Calculated properties

According to vdW-DF3-opt2, eitelite MgNa2C2O6 has a volume of 10 Å³ per atom. Measurements on it find a volume of 10.54 Å³/atom (diffraction).
According to revTPSS, Zn2SrP2 [P-3m1] has a volume of 20 Å³ per atom.
At the HSE06 level, Ni8ReCr [P4/m] shows a density of states within about 0.2 eV of the Fermi level of 0.564 states/eV per atom.
At the PBEsol level, FeV2 [P-3m1] shows an energy of formation of -0.2 eV per atom.
According to r2SCAN, AlZrB4 [Pmmm] ((1,1) superlattice) has a resistivity at 300 K of 10 μΩ cm.
At the DD-r²SCANH level, Bi2PbO4 [R-3m] shows a computed band gap of 3.2 eV.
At the r2SCAN level, Ta3In [P4/mmm] shows a resistivity times mean free path, ρλ (in the basal plane) of 14.56 10⁻¹⁶ Ω m² and a resistivity times mean free path, ρλ (along c) of 25.37 10⁻¹⁶ Ω m².
At the G0W0+BSE level, YHBrI [P63mc] (external pressure of 2 GPa) shows a refractive index at 589 nm with excitons of 2.350.
According to PBEsol, RuLuRbH6 [F-43m] has a volume of 11 Å³ per atom.
According to N12, TaVIr2O8 [Immm] (+1% biaxial strain in the (001) plane) has a net moment of 0.0 μB per atom.
At the PET-OMAD-S (machine-learned potential) level, MgCa3C8 [Immm] shows a highest zone-centre vibration of the computed cell of 1978 cm⁻¹.
At the GW (G₀W₀@HSE06) level, HfRb2Cl6 [P-3m1] shows a computed band gap of 7.3 eV.
According to PBEsol, Ba5Ca [P4/mmm] has a density of states within about 0.4 eV of the Fermi level of 1.467 states/eV per atom.
According to optB86b-vdW, Ti3Ta2NbMn3Ru3 [Cmm2] has a computed band gap of 0.0 eV.
At the PBEsol level, CsNaSeF6 [P312] (-2% biaxial strain in the (0001) plane) shows a volume of 20 Å³ per atom.
According to PBEsol, RbAg2RhF6 [R-3] has an energy of formation of -1.5 eV per atom.